compound; symmetry; case; functional; result; experiment
CuCrS2; R3m; -; HSE06; theoretical band-gap energy 1.54 eV; CuCrS2 (R3m): band gap 0.83 eV (nanostructure, UV-vis-NIR absorption)
TmNi2Sn; Fm-3m; no spin; r²SCAN; "ρ_calc 10.43 g/cm³; electronic density of states at the Fermi level N(E_F) 0.631 per eV per atom"; -
K2Na4O3; P-3m1; -; r2SCAN+rVV10; average volume per atom 16.6 Å³/atom; -
Fe2H; P-4m2; -; r²SCAN; magnetic moment 1.73 Bohr magnetons per atom; -
chalcopyrite CuAlS2; I-42d; -; r2SCANh; "theoretical minimum direct band gap 3.01 eV; ρ_calc 3.49 g/cm³; ΔE vs. competing phases -94 meV atom⁻¹"; band gap 3.5 eV (chalcopyrite, 298 K), density 3.47 g/cm³ (chalcopyrite)
TlGaO2; P4_12_12; -; HSE06; theoretical minimum direct band gap 3.66 eV; -
Mg3Tc2H15; R3; -; r²SCAN; "maximum magnetic moment on an individual atom 0.44 μ_B; J_s 0.00 T; magnetic energy difference ΔE = E_other − E_FM (lowest-energy other order) -1 meV per magnetic atom"; -
Cd4MnSe5; I-4; -; r2SCAN+rVV10; magnetic moment 0.00 Bohr magnetons per atom; -
Sc3In5Sn4; Pmmm; -; r²SCAN; formation enthalpy -0.33 eV atom⁻¹; -
VMnNi2Sb2; P-4m2; transition: Curie; PBE force theorem; "θ_CW (magnetic force theorem) 487 K; magnon bandwidth W (force theorem) 250 meV; coefficient D of the long-wavelength magnon dispersion ħω ≈ Dq² from the force theorem 343 meV Å²"; -
Ba3Au2As2; Immm; -; PBE; "ρ_calc 7.26 g/cm³; ΔE vs. competing phases 48 meV atom⁻¹; cohesive energy of the solid 3.45 eV atom⁻¹; electronic density of states at the Fermi level N(E_F) 0.08 per eV per atom"; -
TlCoMn3O8; Cm; -; HSE06; theoretical minimum direct band gap 1.59 eV; -
FeAu(CN)3; Cm; -; r²SCAN; theoretical minimum direct band gap 0.86 eV; -
Ir3PdP; I4/mmm; -; r²SCAN; average volume per atom 14.6 Å³/atom; -
Ba2AlPaO6; Fm-3m; -; r²SCAN; formation enthalpy -3.48 eV atom⁻¹; -
TiVIn2; P4/mmm; no spin; r²SCAN; formation enthalpy -0.05 eV atom⁻¹; -